Calculated properties

DFT-r2SCAN gives the (010) surface plane of GeSi₂O₆ (C2/c) (film thickness 11.1 Å) an E_vac − E_VBM of 6.88 eV.

DFT-r2SCAN gives the (101̄1) surface plane of Rh₆Nb₇ (R3̄m) (film thickness 8.9 Å) a vacuum work function of 4.23 eV.

SOGGA11-X predicts that hexagonal HgO has a computed max. energy gap near EF of 4.308 eV and a computed occupied-unoccupied gap of 4.308 eV. Experimentally, HgO (Pnma) has a band gap of 2.15 eV (300 K).

BLYP predicts that AuCu3-type Pb₃U (remark: not the ground state) has a density of states within about 0.4 eV of the Fermi energy of 1.864 states/eV per atom, a spin polarisation in the vicinity of the Fermi level of 58.04 % and a maximum local spin moment of 2.200 μB. Experiment gives it an ordered moment of 1.7 μB (for U, roughly).